## tetragonal ScMnGa5 (space group P4/mmm, no. 123)
DFT (r2SCAN) results
V/N: 16.8 Å^3/atom

## bcc gold
DFT (r2SCAN) results
V/N: 17.6 Å^3/atom
measured: Au (Fm-3m): volume = 16.96 Å³/atom (diffraction)

## monoclinic Ba2Pd6AlGe (space group C2/m, no. 12)
DFT (r2SCAN) results
V/N: 21.9 Å^3/atom

## orthorhombic K2BaMgSb2 (space group Pmc2_1, no. 26)
r2SCAN+rVV10 results
V/N: 35.4 Å^3/atom

## hexagonal Sr6FeN5 (space group P6_3/mcm, no. 193)
DFT (r2SCAN) results
V/N: 20.6 Å^3/atom

## orthorhombic CsGdCdO3 (space group Cmcm, no. 63)
DFT (r2SCAN) results
V/N: 20.7 Å^3/atom

## RhPSe (space group P21/c)
DFT (r2SCAN) results
V/N: 17.0 Å^3/atom

## cubic MoMnRhGe (space group F-43m, no. 216)
DFT (r2SCAN) results
V/N: 14.0 Å^3/atom

## hexagonal Ti3Cr2Ge3 (space group P6_3/mcm, no. 193)
DFT (r2SCAN) results
V/N: 15.1 Å^3/atom

## orthorhombic Ni3IrCu2 (space group Fddd, no. 70)
DFT (r2SCAN) results
V/N: 11.5 Å^3/atom

## triclinic LaMnN3 (space group P-1, no. 2)
DFT (r2SCAN) results
V/N: 13.6 Å^3/atom

## tetragonal nickel monoboride (space group I4_1/amd, no. 141)
DFT (r2SCAN) results
V/N: 7.9 Å^3/atom
measured: NiB (Cmcm): volume = 8.02 Å³/atom (diffraction)

## tetragonal Cs3UI6 (space group P4_2/m, no. 84)
r2SCAN+U results
V/N: 50.4 Å^3/atom

## triclinic Ba3Ga3N5 (space group P-1, no. 2)
DFT (r2SCAN) results
V/N: 17.0 Å^3/atom
measured: Ba3Ga3N5 (C2/c): volume = 17.38 Å³/atom (293 K, diffraction)

## BaLaF5 (space group P4/mmm)
DFT (r2SCAN) results
V/N: 15.6 Å^3/atom

## tetragonal LaPd4Pt2 (space group I4/mmm, no. 139)
DFT (r2SCAN) results
V/N: 17.5 Å^3/atom